Within N12, a neutral fluorine-site vacancy in AgCuF6 (#149) (simulation box of 24 atoms) (remark: doubtful) is found to have a net spin magnetization integrated over the cell of 0.000 μ_B and a largest local magnetic moment (spin contribution) of 0.001 μ_B.
Within SevenNet-l3i5 (machine-learned potential), a neutral titanium-on-tantalum antisite defect in Sr2TiTaO6 (#225) (40-atom host supercell, chemical potentials taken from the elemental phases) is found to have an E_form of -1.17 eV.
Within r²SCAN+D3(BJ)+SOC, Cs2ZnSnTe2Se2 (C2) is found to have a mean atomic volume of 35.1 A^3/atom.
A neutral oxygen-site vacancy (next to 2 Sn and 2 Zn) in Sn2ZnO3 (#59) (simulation box of 24 atoms) was studied in evGW@r²SCAN, where its calculated largest spacing between adjacent energy levels near the Fermi level equals 1.111 eV and its calculated electronic gap between occupied and empty levels equals 1.111 eV.
Within DFT (PBEsol), WHg2TlF6 (#71) is found to have an enthalpy of formation of -1.82 eV per atom.
A (100) slab of Sr2Ca2SbBiO (#107) (film 9.5 angstroms in thickness) was studied in hybrid DFT (HSE06) (remark: doubtful: it includes the strain energy of another functional's geometry), where its surface energy per unit area equals 0.87 J/m2.
marcasite-type RuN2 was studied in OFR2, where its mean atomic volume equals 8.9 A^3/atom.
Within hybrid DFT (HSE06), a slab model of the (11-20) surface of Co2NiSi3 (~8 Å thick ({110} of the parent cubic lattice), outermost Co replaced by Mn) is found to have an average DOS within approximately ±0.2 eV of the Fermi level of 0.312 states/eV per atom.
TiNi2Si2 (#129) was studied in DFT (PBEsol), where its average DOS within approximately ±0.2 eV of the Fermi level equals 0.593 states/eV per atom.
Within vdW-DF3-opt2, Co5Al6 (#12) is found to have an average DOS within approximately ±0.4 eV of the Fermi level of 0.458 states/eV per atom.
A substitutional aluminum impurity at the germanium site in CaAu2Ge2 (#139) (1 of 10 replaced) was studied in AM05 (remark: doubtful: it includes the strain energy of another functional's geometry), where its substitution energy equals -0.25 eV.
A substitutional palladium impurity at the gold site in AuCu (#51) (1 of 16 replaced) was studied in SG4, where its average DOS within approximately ±0.4 eV of the Fermi level equals 0.290 states/eV per atom.
Nb (Cccm) was studied in DFT (PBEsol), where its mean atomic volume equals 17.9 A^3/atom. Measurements on Nb (Im-3m) find a volume of 18.07 Å³/atom (diffraction).
A freestanding sheet of LiCN4H2O (#2) (2 ML) was studied in rVV10, where its ionization potential (IP) equals 5.92 eV.
A (111) slab of vacancy-ordered double perovskite Cs2ZrCl6 (film 12.0 angstroms in thickness) was studied in DFT-LDA (remark: doubtful: it includes the strain energy of another functional's geometry), where its surface energy per unit area equals 0.12 J/m2.
Within r²SCAN+D3(BJ), the (110) surface of Li2CaBr4 (C2/m) (8.1 Å film) is found to have a surface energy per unit area of 0.34 J/m2.
Within DFT (r2SCAN), MgTaNi2 (#123) is found to have an average DOS within approximately ±0.4 eV of the Fermi level of 0.604 states/eV per atom.
A neutral S-on-Se antisite in Pb4S3Se (Pmmm) (32-atom cell, from the pure elements) was studied in hybrid DFT (HSE06) (remark: doubtful: it includes the strain energy of another functional's geometry), where its E_form equals 0.01 eV.
Within SevenNet-l3i5 (machine-learned potential), CsAgF3 (#140) is found to have a mean atomic volume of 19.0 A^3/atom. Experiment gives CsAgF3 (I4/mcm) a volume of 17.94 Å³/atom (diffraction).
Within DFT (r2SCAN), a (100) slab of Cu2SnTe3 (#44) (film 4.3 angstroms in thickness) is found to have a mean NN distance of 2.550 angstrom, a film thickness (nucleus to nucleus) of 2.725 angstrom and a minimum nearest-neighbour distance of 2.510 angstrom.
Within DFT (r2SCAN), a substitutional niobium impurity at the tantalum site in YTaGe (#139) (1 of 10 replaced) is found to have a substitution energy of -0.18 eV.
Within DFT (r2SCAN), orthorhombic perovskite SrZrO3 (#62) is found to have a mean atomic volume of 13.9 A^3/atom. In the lab, SrZrO3 (Pnma) shows a volume of 13.79 Å³/atom (diffraction).
The (010) surface of Cr5Fe3 (Cmmm) (5.9 Å film) was studied in DFT (PBEsol) (remark: doubtful), where its work function φ equals 4.97 eV.
InAl5As6 (#5) was studied in hybrid DFT (HSE06), where its calculated largest spacing between adjacent energy levels near the Fermi level equals 2.094 eV and its calculated electronic gap between occupied and empty levels equals 2.094 eV.
A neutral sodium-site vacancy (site 4 of 4) in Na4FeO3 (#9) (simulation box of 32 atoms) was studied in DFT (r2SCAN) (remark: doubtful: the run may have ended in a false, metastable or unconverged electronic or spin state), where its net spin magnetization integrated over the cell equals 15 μ_B.
Within hybrid DFT (HSE06), Rb3KNa2Li2Te4 (#42) is found to have a theoretical density of 3.451 g/cc, a mean NN distance of 3.243 angstrom, a unit-cell parameter a of 10.12 angstrom, a lattice parameter b of 10.12 angstrom, a c of 16.27 angstrom and an average distance between K and its 9 nearest neighbours of 3.716 angstrom.
Within r²SCAN+SOC, Pb4CdS5 (#71) (remark: doubtful: it includes the strain energy of another functional's geometry) is found to have an enthalpy of formation of -0.59 eV per atom.
LaCu2P2 (#129) was studied in hybrid DFT (HSE06), where its calculated bandgap equals 0.00 eV.
A neutral tin-on-palladium antisite defect in Ca2RhPdSn4 (#38) (32-atom host supercell, chemical potentials taken from the elemental phases) was studied in r²SCAN+SOC (remark: doubtful: it includes the strain energy of another functional's geometry), where its E_form equals 2.21 eV.
Within DFT (PBEsol), a substitutional cobalt impurity at the iron site in FePt2Ni (#123) (with 25% cobalt) is found to have an average DOS within approximately ±0.4 eV of the Fermi level of 1.045 states/eV per atom, an electron spin polarization in an energy window around EF of -50.71 %, a net spin magnetization integrated over the cell of 17.44 μ_B and a largest local magnetic moment (spin contribution) of 3.142 μ_B.
Zn3Cd3S2SeTe3 (#8) was studied in DFT (PBEsol), where its average electron effective mass equals 0.08 m₀.
La6AgAu3 (#38) was studied in r²SCAN+D3(BJ)-ATM, where its calculated bandgap equals 0.00 eV.